DFT results

Within PBE, orthorhombic Ni3GeSi in Cmcm is found to have a mean density of states in a window of roughly ±0.2 eV centred on EF of 0.405 states/eV per atom.
Within HSE06, a 2D sheet of SnAs2Se4 (remark: doubtful: the step to a band edge, which was taken from another method's bands, may not hold here) is found to have an ionisation energy of 5.48 eV.
Within MACE-MPA-0 (machine-learned potential), cubic ZnCdGa4O8 in F-43m is found to have a bulk modulus B0 of 158 GPa.
Within LDA, a sheet of ZrSSe is found to have an electron affinity χ of 5.50 eV.
trigonal YBr in P-3m1 was studied in vdW-DF-cx (remark: doubtful: the cell is unstable against strain in DFT), where its bulk modulus B0 equals 28 GPa.
Within MACE-MPA-0 (machine-learned potential), monoclinic W2TiRuO8 in Cm is found to have a lowest optical phonon frequency at Γ (imaginary shown as negative) of -117.6 cm^-1.
Within revPBE, cubic Na2Cd3Te4 in P-43m is found to have a harmonic mean of the directional hole effective masses of 0.291 m0.
orthorhombic Fe2PtNi9 in Cmmm (+1.6% uniaxial strain along [100], other dimensions held) was studied in PBEsol, where its mean NN distance equals 2.454 angstrom, its shortest Pt nearest-neighbour distance equals 2.542 angstrom and its maximum distance from Pt to its first-shell neighbors equals 2.555 angstrom.
Within PBE, rhombohedral Hf5CP4 in R-3m is found to have a volume of 16.7 A^3/atom.
trigonal MgCdHgTe3 in P3m1 was studied in LDA, where its harmonic mean of the directional hole effective masses equals 0.121 m0, its shear modulus (VRH average) equals 12.86 GPa, its VRH-averaged elastic modulus E equals 35.25 GPa, its second-order elastic constant C11 equals 69.28 GPa and its second-order elastic constant C12 equals 37.73 GPa.
Within LDA, ZrVS4 in P-3m1 (remark: doubtful: it includes the strain energy of another functional's geometry) is found to have an E_f of -1.26 eV/atom.
Within PW91, θ-Ga2Cu in P4/mmm is found to have a mean density of states in a window of roughly ±0.2 eV centred on EF of 0.357 states/eV per atom and an average band velocity magnitude at EF of 10.29 10⁵ m/s.
Within PBEsol, rhombohedral MgCoO2 in R-3m (at 8 GPa) is found to have a net magnetization of 0.75 μB per atom.
Within PBE, tetragonal Fe2PtNi in I4/mmm (on the lattice of Fe2CoNi) is found to have a net magnetization of 1.57 μB per atom.
HfWO5 in Pmn21 was studied in PBEsol, where its me* equals 0.67 m0.
tetragonal ZrTiCo2As2 in P-4m2 was studied in LDA, where its volume equals 14.7 A^3/atom.
YScSi2O7 in C2 (+1% uniaxial strain along [100]) was studied in PBEsol, where its lowest optical phonon frequency at Γ (imaginary shown as negative) equals 122.5 cm^-1, its average high-frequency dielectric constant equals 3.465 and its zero-frequency electronic refractive index (directional average) equals 1.861.
Within HSE06, rhombohedral Mg2Cd2HgS5 in R3m (-2.25% uniaxial strain along [0001]) is found to have a calculated lowest direct band-gap energy E_dir of 1.974 eV.
Within PBEsol, rhombohedral CdMnSSe in R3m (+2% biaxial strain in the (0001) plane, other dimensions held) is found to have a mean density of states in a window of roughly ±0.4 eV centred on EF of 0.135 states/eV per atom, a max. atomic spin moment ms of 4.196 μB, a strain energy of 7.977 meV/atom and an average in-plane stress (σxx + σyy)/2 (tensile > 0) of 3.229 GPa.
Within GFN1-xTB (tight binding), Rh in Fm-3m is found to have a volume of 14.2 A^3/atom. Experiment gives it a volume of 13.75 Å³/atom (diffraction).
hexagonal Co6TiSiGe5 in P6mm (-0.75% uniaxial strain along [0001]) was studied in PBEsol, where its mean density of states in a window of roughly ±0.4 eV centred on EF equals 0.759 states/eV per atom, its max. atomic spin moment ms equals 0.000 μB, its strain energy equals 0.794 meV/atom and its uniaxial stress (tension positive) equals -2.691 GPa.
Within PBEsol, tetragonal VSi5C6 in P-4m2 (+0.75% uniaxial strain along [001]) is found to have a volume of 10.6 A^3/atom.
brownmillerite Sr2In2O5 in Ima2 (+1.6% uniaxial strain along [100]) was studied in MACE-MPA-0 (machine-learned potential), where its strain energy equals 1.136 meV/atom and its uniaxial stress (tension positive) equals 1.416 GPa.
Within GFN1-xTB (tight binding), trigonal CSi3 in P3m1 (+2.4% uniaxial strain along [0001], other dimensions held) is found to have a mean density of states in a window of roughly ±0.2 eV centred on EF of 0.066 states/eV per atom, a strain energy of 8.007 meV/atom and a uniaxial stress (tension positive) of 6.374 GPa.